Cu2(PO4)(OH) (Pnnm): calculated and measured properties

Density
- calculated, r²SCAN: 3.97 g/cm³
- expt.: 3.97 g/cm³ (libethenite, single crystal)
- expt.: 3.93 g/cm³ (libethenite, single crystal, calculated from unit cell, X-ray)
- expt.: 3.9 g/cm³ (libethenite)
- expt.: 3.972 g/cm³ (libethenite, X-ray density)

Formation energy
- calculated, r²SCAN: -1.47 eV/atom
- calculated, GGA-PBE: -1.281 eV/atom
- calculated, SevenNet-0+D3(BJ) (machine-learned potential): -1.29 eV/atom
- expt.: -1384 kJ/mol, or -1.594 eV/atom (formation enthalpy, powder, 298.15 K, acid-solution calorimetry in 5 N HCl)

Volume
- calculated, r²SCAN: 11.11 Å³/atom
- expt.: 11.04 Å³/atom (diffraction)
- expt.: 11.02 Å³/atom (180 K, diffraction)

Band gap
- calculated, r²SCAN: 1.16 eV
- expt.: 3.43 eV (powder, diffuse reflectance)